GaIn₂AsSb₂ (I4̄m2)
functional: PET-MAD-S 1.6 (machine-learned potential)
remark: without LO-TO splitting
highest Γ-point phonon frequency: 213 cm-1

aluminum hafnium zirconium nitride Al₄HfZrN₄ (P2/m)
functional: LDA (VWN)
electronic density of states near the Fermi level (within about 0.4 eV): 0.271 states/eV per atom

Ti3SnO8 (Immm)
functional: PBEsol
mean atomic volume: 10.8 Å3/atom

Zr₄Zn₃In intermetallic (P4/mmm), using the Zr₄Au₃In cell parameters
functional: HSE06
computed bandgap: 0.00 eV

Sc2TiN3 (P-3m1)
functional: PBEsol+SOC
remark: doubtful: it includes the strain energy of another functional's geometry
formation enthalpy: -2.05 eV per atom

MnGa₄ intermetallic (Im3̄m)
functional: LDA
computed bandgap: 0.00 eV
experiment: band gap 0 eV (a metal, no gap)

beryllium cadmium zinc sulfide Be₂CdZn₂S₅ (R3m), (112̄0) in-plane biaxial strain of +1%
functional: PBEsol
lowest Γ-point phonon frequency excluding acoustic modes (imaginary reported as negative): 43.33 cm-1

TaMo₆ intermetallic (R3̄m), (0001) in-plane biaxial strain of -2%
functional: r²SCAN
electronic density of states near the Fermi level (within about 0.2 eV): 0.460 states/eV per atom
strain energy per atom: 16.40 meV/atom
average in-plane stress (σxx + σyy)/2 (tensile > 0): -8.320 GPa

BaRh2Cu3 (P6/mmm)
functional: PBEsol
electronic density of states near the Fermi level (within about 0.2 eV): 0.754 states/eV per atom
VRH shear modulus G: 42.88 GPa
Hill Young's modulus EH: 114.7 GPa
stiffness matrix element C11: 146.3 GPa
stiffness matrix element C12: 85.60 GPa
stiffness matrix element C13: 96.38 GPa

ordered Hg₀.₂₅Cd₀.₇₅Te (Amm2)
functional: r²SCAN
computed bandgap: 0.60 eV
experiment: Hg0.25Cd0.75Te (alloy, F-43m): optical gap 1.15 eV (film, electrodeposited as x = 0.72, annealed at 300 C with Hg loss, optical absorption)

InGa2AlSb4 (Amm2)
functional: PET-OMat-S (machine-learned potential)
polycrystalline P-wave velocity: 3.867 km s⁻¹
transverse acoustic velocity vT in polycrystalline form: 2.193 km s⁻¹
Debye characteristic temperature from elastic data: 229.4 K

barium strontium nickel oxide BaSr₂NiO₄ (C2/c)
functional: r²SCAN+rVV10
formation enthalpy: -2.47 eV per atom

RhPdZnAl (P4mm)
functional: PBEsol
electronic density of states near the Fermi level (within about 0.2 eV): 0.304 states/eV per atom
average electron speed at the Fermi level: 5.946 10⁵ m/s

AlGa₂InSbP₃ (Pm)
functional: r²SCAN
harmonic mean of the directional hole effective masses: 0.206 m_0
largest normal-mode wavenumber at the simulation cell's Brillouin-zone center: 415.7 cm-1
energy of mixing ΔE_mix (reference states: Ga₃AlSbP₃ and In₃AlSbP₃, both in space group Pm): -7.869 meV/atom

ZrTiPt (I4mm)
functional: PBEsol
intrinsic resistivity at 300 K: 25.8 micro-ohm cm

Te₃SeO₈ (C2), at p = 2 GPa
functional: HSE06
computed bandgap: 4.24 eV

RhAl₃ intermetallic (Pm3̄m)
functional: r²SCAN
mean atomic volume: 14.2 Å3/atom

scandium bismuth vanadium oxide ScBiV₂O₈ (I4̄m2)
functional: evGW0@PBEsol
computed bandgap: 4.44 eV

Ag2CaSnCl6 (R3)
functional: AK13
direction-averaged optical dielectric constant: 3.198
long-wavelength refractive index n∞ averaged over polarisation directions: 1.788
birefringence (ne − no): -0.020

Al₄InAs₄Sb (Imm2)
functional: r²SCAN
mean atomic volume: 25.2 Å3/atom

hafnium zirconium tin selenide HfZrSnSe₆ (R3)
functional: rVV10
electronic density of states near the Fermi level (within about 0.4 eV): 0.306 states/eV per atom
largest normal-mode wavenumber at the simulation cell's Brillouin-zone center: 220.3 cm-1
energy of mixing ΔE_mix (reference states: HfSn₂Se₆ and HfZr₂Se₆, both in space group R3̄): 22.20 meV/atom

Al₂Zn₄Ba₂SiGe (Amm2), -0.75% uniaxial strain parallel to [001]
functional: HSE06
computed bandgap: 0.00 eV

CaAg3Ga2 (Cmmm), +2% biaxial strain in the (001) plane
functional: HISS
mean atomic volume: 20.5 Å3/atom

MgNi3S4 (P-43m)
functional: HSE06
mean atomic volume: 16.9 Å3/atom